| formula | space group | method | remark | result | experimental value |
|---|---|---|---|---|---|
| HfTa<sub>5</sub>B<sub>4</sub> | #83 | r2SCAN | - | real part of the relative permittivity at 633 nm 9.3; imaginary dielectric function ε<sub>2</sub>(633 nm) 20 | - |
| Li<sub>2</sub>O<sub>2</sub> | #187 | r2SCAN | - | calculated E<sub>g</sub> 2.35 eV | Li2O2 (P63/mmc): optical gap 3.0 eV (powder, 295 K, UV/Vis diffuse reflectance) |
| K2Zn(SeO3)2 | R-3m | r2SCAN | - | r2SCAN gap without SOC 4.87 eV | - |
| blue vitriol (CuSO<sub>4</sub>·5H<sub>2</sub>O) | - | r2SCAN+rVV10 | - | single-crystal elastic constant C11 78.5 GPa; single-crystal elastic constant C12 40.4 GPa; single-crystal elastic constant C13 29.8 GPa; single-crystal elastic constant C22 73.6 GPa; single-crystal elastic constant C23 25.7 GPa; single-crystal elastic constant C33 41.0 GPa | - |
| SrCa2AlO | P4/mmm | r2SCAN | - | reflectance (λ = 450 nm) 38 %; reflectance (λ = 550 nm) 37 %; reflectance (λ = 633 nm) 33 %; reflectance (λ = 650 nm) 32 % | - |
| Cs3Tm3PuS8 | R-3m | r2SCAN+rVV10 | 4f levels left out | energy above the convex hull 5 meV atom⁻¹; theoretical density 5.28 g/cm3; total magnetic moment μ<sub>tot</sub> excluding 4f electrons 4 μB per formula unit | - |
| Ca<sub>3</sub>Fe<sub>2</sub>O<sub>7</sub> | #36 | r2SCAN+U | - | magnetization M 0.67 μB/atom | - |
| Ca<sub>2</sub>TaIr<sub>4</sub>Ga<sub>3</sub> | #115 | r2SCAN | - | atomic volume 18.6 Å³ per atom | - |